tetragonal Ca4Zn (I4/m) was studied in HSE06, where its lowest zone-center optical phonon frequency (negative if imaginary) equals 77.98 cm⁻¹.
rhombohedral ScAuO2 (R-3m) was studied in LDA, where its lowest zone-center optical phonon frequency (negative if imaginary) equals 114.0 cm⁻¹.
cubic VFeCoIn (F-43m) was studied in SevenNet-l3i5 (machine-learned potential) (remark: not the ground state), where its lowest zone-center optical phonon frequency (negative if imaginary) equals -60.54 cm⁻¹.
tetragonal Co4PdPt3 (I4/mmm) was studied in PET-OMat-S (machine-learned potential), where its lowest zone-center optical phonon frequency (negative if imaginary) equals 11.32 cm⁻¹.
Within PET-OMAD-S (machine-learned potential), trigonal GaAl2BAs4 (P3m1) is found to have a lowest zone-center optical phonon frequency (negative if imaginary) of 48.49 cm⁻¹.
Within PBEsol, rhombohedral GaAlBi2 (R3m) is found to have a lowest zone-center optical phonon frequency (negative if imaginary) of 29.64 cm⁻¹.
Within LDA, tetragonal lithium indium sulfide (P-4m2) is found to have a lowest zone-center optical phonon frequency (negative if imaginary) of 93.11 cm⁻¹.
rhombohedral MgIn2HfO6 (R3) (uniaxially strained by -4.5% along [11-20]) was studied in HSE06, where its lowest zone-center optical phonon frequency (negative if imaginary) equals 121.5 cm⁻¹.
In experiments on InSe (R3m) at ambient pressure, the thermal conductivity is 0.76 W/(m K) (along c, 295 K, time-domain thermoreflectance). In experiments on InSe (γ, R3m) at ambient pressure, the thermal conductivity is 8.5 W/(m K) (in the basal plane) and the thermal conductivity is 0.76 W/(m K) (along c). γ-indium(II) selenide (R3m) (under 6 GPa) was studied in r²SCAN+D3(BJ), where its lowest zone-center optical phonon frequency (negative if imaginary) equals 44.32 cm⁻¹, its directionally averaged lattice thermal conductivity κ_L at 300 K equals 7.842 W/mK, its lattice thermal conductivity κ_⊥ (normal to c) at 300 K equals 8.725 W/mK, its κ_ph ∥ c at 300 K equals 6.075 W/mK and its isotropic average of the lattice thermal conductivity tensor at 300 K in the absence of isotopic disorder equals 7.979 W/mK.
Within r2SCAN, rhombohedral Y3ScO6 (R-3) (uniaxially strained by +1% along [11-20]) is found to have a lowest zone-center optical phonon frequency (negative if imaginary) of 106.6 cm⁻¹, an ε_∞ (isotropic average) of 3.857 and a polarization-averaged long-wavelength refractive index of 1.964.
rhombohedral Sr2BN2Br (R-3m) was studied in r2SCAN, where its lowest zone-center optical phonon frequency (negative if imaginary) equals 53.23 cm⁻¹ and its κ_ph ∥ c at 300 K equals 3.108 W/mK.
Measurements on unstrained TiC (Fm-3m) find a resistivity of 50 μΩ cm (293 K, density 4.5 g/cm3). Measurements on unstrained TiC (cubic, Fm-3m) find a resistivity of 52.5 μΩ cm. Within PBEsol, rock salt titanium monocarbide (under uniaxial strain of +1.5% in the [001] direction, other dimensions fixed) is found to have a lowest zone-center optical phonon frequency (negative if imaginary) of 502.7 cm⁻¹, an ab-plane electron-phonon resistivity at 300 K of 13.04 μΩ cm, a phonon-limited resistivity along the c axis at 300 K of 13.83 μΩ cm, an electron-phonon mass enhancement parameter λ of 0.205 and an electron mean free path at 300 K of 20.25 nm.